orthorhombic GeS (Pnma): theory against experiment

Electronic dielectric constant: calculated: r2SCAN+rVV10 with independent particles and r2SCAN+rVV10's gap, on the r2SCAN+rVV10 structure 11.3; HSE06 9.2; PBE 11.2; r2SCAN+rVV10 10.7; PBEsol 16.4; HSEsol 11.6; r2SCAN+rVV10 with independent particles and G0W0's gap, on the r2SCAN+rVV10 structure 10.1; r2SCAN+rVV10 and r2SCAN 10.62; r2SCAN, on the r2SCAN+D4 structure 10.3; r2SCANh 8.64; PBE0 8.82; r2SCAN+rVV10 shifted to the HSE06 gap 10.3; LDA 17.5; r2SCAN 10.62 | lab: 14.8 (along c)
Static dielectric constant: calculated: HSE06 15.5; r2SCAN0 13; PBEsol 31.1; LDA 33.5; r2SCAN 15.1; r2SCANh 14; r2SCAN+rVV10 18; HSEsol 21.1; B3LYP 9.6; PBE 19.1; PBE0 14.9; r2SCAN and r2SCAN+rVV10 18; r2SCAN+D4 17.2 | lab: 25.1 (along c)
Formation energy: calculated: HSEsol -0.266 eV/atom; r2SCAN -0.257 eV/atom; PET-OMATPES (a learned potential that was trained on r2SCAN), at its own relaxed structure and not DFT's -0.244 eV/atom; LDA -0.385 eV/atom; LAK -0.251 eV/atom; HSE06 -0.239 eV/atom; PBE -0.269 eV/atom; BEEF-vdW -0.305 eV/atom; PBEsol -0.308 eV/atom; r2SCAN+rVV10 -0.28 eV/atom; PET-MAD (a learned potential that was trained on r2SCAN), at its own relaxed structure and not DFT's -0.241 eV/atom; SCAN -0.263 eV/atom; OFR2 -0.246 eV/atom; PBE0 -0.242 eV/atom | lab: -69 kJ/mol, or -0.358 eV/atom (formation enthalpy, 298 K); -17 kcal/mol, or -0.369 eV/atom (formation enthalpy, 298 K)
Volume: calculated: vdW-DF-cx 19.97 Å³/atom; vdW-DF-C09 20.14 Å³/atom; LDA 19.02 Å³/atom; PBE0 21.95 Å³/atom; r2SCAN 22.11 Å³/atom; HSE06 21.88 Å³/atom; PBEsol 19.57 Å³/atom; optB86b-vdW 20.69 Å³/atom; r2SCAN-L 22.38 Å³/atom; vdW-DF3-opt2 20.71 Å³/atom; MACE-MPA-0 (a learned potential that was trained on PBE), at its own relaxed structure and not DFT's 21.99 Å³/atom; PET-OMat (a learned potential that was trained on PBE), at its own relaxed structure and not DFT's 22.27 Å³/atom; PBE+rVV10L 20.81 Å³/atom; r2SCAN0 22.18 Å³/atom | lab: 20.48 Å³/atom (diffraction)
Density: calculated: HSE06+D3 4.1 g/cm³; optB86b-vdW 4.2 g/cm³; vdW-DF3-opt2 4.2 g/cm³; PBE 3.95 g/cm³; r2SCAN+D3 4.03 g/cm³; rVV10 3.912 g/cm³; r2SCAN 3.93 g/cm³; r2SCAN+D4 4.09 g/cm³; r2SCAN+rVV10 4.12 g/cm³; rev-vdW-DF2 4.16 g/cm³; HSE06 3.97 g/cm³; optB88-vdW 4.01 g/cm³ | lab: 4.2 g/cm³ (orthorhombic, B16 type); 4.24 g/cm³ (orthorhombic, single crystal, calculated from X-ray cell)